{"formula": "ordered Hf0.5Zr0.25Ti0.25O2", "sg": "No. 35", "case": "neutral lithium interstitial (Li_i), supercell of 24 atoms", "xc": "PBE", "net magnetic moment of the simulation cell (spin only) [μ_B]": 1, "maximum atom-resolved spin moment [μ_B]": 0.416}
{"formula": "ordered Hf0.5Zr0.5Mo2", "sg": "No. 216", "xc": "LDA (VWN)", "electronic density of states near the Fermi level (within about 0.4 eV) [states/eV per atom]": 0.617}
{"formula": "AgNaClBr", "sg": "No. 160", "xc": "PBE", "heat of formation [eV atom⁻¹]": -1.08}
{"formula": "CuZrSiAs", "sg": "No. 129", "xc": "PBEsol", "lattice constant a [Å]": 3.638, "c lattice constant [Å]": 9.513, "mass per unit volume [g/cm³]": 6.801, "mean nearest-neighbor separation [Å]": 2.572, "shortest interatomic distance [Å]": 2.492, "observed": "a = 3.674, c = 9.571 Å"}
{"formula": "anti-NiAs-type niobium nitride(10-10) slab", "case": "slab thickness = 5.1 Å", "xc": "PBEsol", "surface energy γ [J m⁻²]": 2.49}
{"formula": "AgLaO2(11-20) slab", "sg": "No. 166", "case": "slab thickness = 3.8 Å", "xc": "PBE+D3", "E_vac − E_CBM [eV]": 1.99}
{"formula": "palladium(1 1 1) slab", "sg": "No. 225", "case": "slab thickness = 17.9 Å", "xc": "WC", "vacuum work function [eV]": 5.34, "observed": "work function = 5.67 eV ((111) face, from a review of measurements)"}
{"formula": "B3 aluminum arsenide(1 1 0) slab", "case": "slab thickness = 14.1 Å", "xc": "PBEsol", "ionization potential (IP) [eV]": 5.35, "observed": "AlAs (F-43m): ionisation energy = 6 eV"}
{"formula": "V2Cl2FBr3", "case": "sheet", "xc": "r2SCAN+rVV10", "remark": "doubtful", "E_vac − E_CBM [eV]": 5.82}
{"formula": "Mo2WTa3(0 1 0) slab", "sg": "No. 38", "case": "slab thickness = 9.6 Å", "xc": "PET-OMAD-S (machine-learned potential)", "surface energy γ [J m⁻²]": 3.41}
{"formula": "Al5Mo", "sg": "No. 182", "xc": "EAM (force field)", "volume [A^3/atom]": 17.0, "observed": "volume = 15.43 Å³/atom (diffraction)"}
{"formula": "niobium disulfide", "sg": "No. 194", "case": "sheet, 2-layer-thick film", "xc": "LDA+SOC", "vacuum work function [eV]": 6.35}